Calculated properties

When NaCa2LaFe2O6(TeO3) (P2_1, No. 4) is calculated with r²SCAN, the calculated VBM–CBM gap is 1.39 eV.
We ran an optimally tuned hybrid with spin-orbit coupling on AlTe (P6_3/mmc, No. 194) and found that its calculated VBM–CBM gap is 1.77 eV.
We ran r²SCAN on UZr2C3 (C2/m) and found that its calculated VBM–CBM gap is 0.00 eV.
When Cd5Se4S (P3m1, No. 156) is calculated with HSE06+D3, the calculated VBM–CBM gap is 1.63 eV.
We ran HSE on WSeS (P31c, No. 159) and found that its calculated VBM–CBM gap is 1.72 eV. As measured, WSeS (P3m1) has an optical gap of 1.9 eV (film, 1 layer, 0 K, photoluminescence).
We ran DD-RSH-CAM on NdAuS2 (R-3m, No. 166) (remark: 4f levels left out) and found that its calculated VBM–CBM gap is 3.38 eV.
We ran HSE on Ra(NO3)2 (P2_1/m, No. 11) and found that its calculated VBM–CBM gap is 5.21 eV.
When Li2GeSe3 (Cmc21) is calculated with HSE, the calculated VBM–CBM gap is 2.57 eV.
When AuGaTe2 (I-42d, No. 122) is calculated with HSE (remark: without spin-orbit coupling), the calculated VBM–CBM gap is 0.25 eV.
When Lu2Se3 (C2/m, No. 12) is calculated with r²SCAN+D4, the calculated VBM–CBM gap is 1.76 eV.
We ran r²SCAN+rVV10 on zincblende MnSe (F-43m, No. 216) and found that its calculated VBM–CBM gap is 2.12 eV. Experiment gives MnSe (F-43m) a band gap of 3.4 eV (film).
We ran HSE06+D3 on W3O8(SO4) (P2_1/c, No. 14) and found that its calculated VBM–CBM gap is 2.48 eV.
We ran HSE on MoCd7As15Se (P1, No. 1) and found that its calculated VBM–CBM gap is 0.14 eV.
We ran HSE on KV3O8 (P21/m) and found that its calculated VBM–CBM gap is 3.47 eV. Experimentally, it has a band gap of 1.91 eV (powder, diffuse reflectance).
We ran HSE on SrZnAs2 (P2_1/m, No. 11) and found that its calculated VBM–CBM gap is 0.46 eV.
We ran r²SCAN on zircon-type TmVO4 (remark: 4f levels left out) and found that its calculated VBM–CBM gap is 3.31 eV. In experiments on it, the band gap is 3.7 eV (optical measurement).
We ran r²SCAN+U on Mg24Zn4PdV3O32 (I4/mmm, No. 139) and found that its calculated VBM–CBM gap is 0.00 eV.
When Li3MoO4 (I-42m, No. 121) is calculated with r²SCAN+U, the calculated VBM–CBM gap is 1.40 eV.
When HgCd11Zn11BeO24 (P1, No. 1) is calculated with B3LYP, the calculated VBM–CBM gap is 1.84 eV.
When K2WS4 (Pnma, No. 62) is calculated with HSE06+D3, the calculated VBM–CBM gap is 2.54 eV.
When UW9O30 (Pmma, No. 51) is calculated with HSE, the calculated VBM–CBM gap is 1.00 eV.
When SnV2I6 (P-31m, No. 162) is calculated with HSE, the calculated VBM–CBM gap is 2.70 eV.
When NbNF (P4/mmm) is calculated with r²SCAN, the calculated VBM–CBM gap is 0.00 eV.
We ran r²SCAN on NaCaCuSi (Pmn2_1, No. 31) and found that its calculated VBM–CBM gap is 0.18 eV.